Simulation summary

RuB2 (Pmmn), neutral O interstitial, 24-atom cell
functional: WC
density of states within about 0.4 eV of the Fermi level: 0.259 states/eV per atom

ordered Ta0.25Nb0.75(110) surface (Fm-3m), 4.7 Å thick
functional: PBE
mean distance to the nearest neighbour: 2.705 Å
distance between the film's outermost nuclei: 2.190 Å
shortest distance between two atoms: 2.705 Å

3R-MoS2, two-dimensional (2D) nanosheet, layer number N = 1
functional: PBE+D3(BJ)
cleavage energy: 0.53 J/m²

Ga3PO7 (R3m)
functional: PBE
volume: 11.5 Å³ per atom
experiment: volume = 11.06 Å³/atom (293 K, diffraction)